DFT results

ZrNbGe(112) surface (space group Pnma, orthorhombic) | r²SCAN | surface energy per unit area 2.15 J m⁻²
Pr₂Ni₃Ga(112) surface (space group Imm2, orthorhombic) | RPBE | hydrogen adsorption energy calculated with the RPBE functional -0.51 eV | sulfur adsorption energy calculated with the RPBE functional -2.08 eV | DFT-RPBE ΔΔE_ads(H − S) 1.57 eV
BiNb₂O₆ (space group C2/m, monoclinic) | r²SCAN | elastic shear modulus 52 GPa | Young's modulus (Y) 136 GPa
CaPdIn(101) surface (space group Pnma, orthorhombic) | r²SCAN | adsorption energy of the undissociated H₂S molecule with the r²SCAN meta-GGA -0.65 eV
brannerite-type CeTi₂O₆ | HSE06 with spin-orbit coupling | calculated Eg 3.62 eV [experiment: band gap = 2.7 eV]
BaHfN₂ (space group P4/nmm, tetragonal) | r²SCAN (remark: without LO-TO splitting) | highest-frequency Γ mode without LO–TO splitting 717 cm^-1
TiNiGe (space group Pnma), (210) surface, no spin | r²SCAN | surface energy per unit area 1.88 J m⁻²
orthorhombic CaNbO₃ | r2SCAN, with faces that a learned potential relaxed and DFT didn't | 5 nm particle formation energy from slabs optimized with a machine learning potential rather than DFT -2.913 eV/atom
CaCoGe2O6 (space group C2/c) | r2SCAN+U | elastic shear modulus 51 GPa | Young's modulus (Y) 133 GPa
Th3P4-type La₃Te₄ | GGA-PBEsol | atomic volume 30.9 Å³/atom [experiment: volume = 31.79 Å³/atom (diffraction)]
Rb₂(SH)Br (space group P2₁/m, monoclinic) | r2SCAN+rVV10 | atomic volume 31.4 Å³/atom
luzonite-type InGa₃P₄(331) surface | r²SCAN (remark: may be polar) | surface energy per unit area 1.03 J m⁻²